Simulation summary

Ge4SiC3 (space group Pmm2) by r²SCAN+rVV10 → a 3.367 Å, length of lattice vector b 6.944 Å, unit cell dimension c 5.957 Å, density 4.229 g cm⁻³, ⟨d_NN⟩ 1.911 Å, smallest first-neighbour distance of silicon 1.925 Å
Ru2IrO6 (space group #164), (0001)-plane biaxial strain: +1.6% by DFT-r2SCAN → a 3.500 Å, unit cell dimension c 8.152 Å, density 9.413 g cm⁻³, ⟨d_NN⟩ 2.058 Å, smallest first-neighbour distance of ruthenium 2.055 Å, longest Ru bond length in the first coordination shell 2.132 Å
Ba3FeTa2O9 (space group #164), (0001)-plane biaxial strain: +3% by DFT-r2SCAN → a 5.948 Å, unit cell dimension c 6.975 Å, density 7.566 g cm⁻³, ⟨d_NN⟩ 2.176 Å, longest Ta bond length in the first coordination shell 2.113 Å, out-of-plane strain normal to (0001) -1.984 %
LaAuS2 (space group Pnnm) by DFT-HSE06 → a 6.325 Å, length of lattice vector b 7.328 Å, unit cell dimension c 4.444 Å, density 6.449 g cm⁻³, ⟨d_NN⟩ 2.464 Å
C14H12N2O4 (space group #2) by r²SCAN+D3(BJ) → a 3.767 Å, length of lattice vector b 8.806 Å, unit cell dimension c 9.586 Å, density 1.542 g cm⁻³, ⟨d_NN⟩ 1.133 Å [expt.: a = 3.804, b = 8.874, c = 9.876 Å (single crystal, 150 K, single-crystal diffraction, on the paper's own axes)]
Mg3ZnV2O8 (space group R-3m) by DFT-r2SCAN → a 5.918 Å, unit cell dimension c 14.35 Å, density 4.214 g cm⁻³, ⟨d_NN⟩ 1.890 Å, smallest first-neighbour distance of zinc 2.094 Å, longest Zn bond length in the first coordination shell 2.094 Å
NbW2Mo4 (space group #12) by DFT-r2SCAN → a 18.27 Å, length of lattice vector b 4.494 Å, unit cell dimension c 2.752 Å, density 12.48 g cm⁻³, ⟨d_NN⟩ 2.725 Å, angle β between the conventional lattice vectors a and c 95.74 degrees
Cd2SnPbAs2Sb2 (space group #1) by DFT-r2SCAN → a 6.395 Å, length of lattice vector b 6.401 Å, unit cell dimension c 7.737 Å, density 6.051 g cm⁻³, ⟨d_NN⟩ 2.705 Å
In4GaAs3Sb2 (space group Imm2), +0.75% biaxial strain in the (010) plane by DFT-r2SCAN → a 4.003 Å, length of lattice vector b 5.818 Å, unit cell dimension c 21.14 Å, density 6.728 g cm⁻³, ⟨d_NN⟩ 2.804 Å, smallest first-neighbour distance of arsenic 2.650 Å
scheelite calcium tungstate, +1.5% uniaxial strain parallel to [001] by DFT-r2SCAN → a 5.241 Å, unit cell dimension c 11.53 Å, density 6.037 g cm⁻³, ⟨d_NN⟩ 1.910 Å, smallest first-neighbour distance of oxygen 1.799 Å, longest O bond length in the first coordination shell 1.799 Å [expt.: unstrained CaWO4 (scheelite, I41/a): a = 5.25, c = 11.4 Å, density = 6 g/cm³ (specific gravity)]
hexagonal iron germanide by DFT-r2SCAN → a 4.987 Å, unit cell dimension c 4.111 Å, density 7.228 g cm⁻³, ⟨d_NN⟩ 2.499 Å, smallest first-neighbour distance of iron 2.493 Å, longest Fe bond length in the first coordination shell 2.510 Å [expt.: a = 4.995, c = 4.053 Å (hexagonal B35 (CoSn-type) kagome, undistorted 1x1x1, single crystal, 300 K, single-crystal X-ray diffraction)]
C4H5N3O5 (space group P-1), +1.5% biaxial strain in the (001) plane by HSE06+D3 → a 6.288 Å, length of lattice vector b 7.018 Å, density 1.753 g cm⁻³, ⟨d_NN⟩ 1.135 Å, smallest first-neighbour distance of oxygen 0.971 Å, longest O bond length in the first coordination shell 1.229 Å [expt.: C4H5N3O5 (P-1): a = 6.302, b = 6.923, c = 8.233 Å (single crystal, 170 K, single-crystal X-ray diffraction, on the paper's own axes)]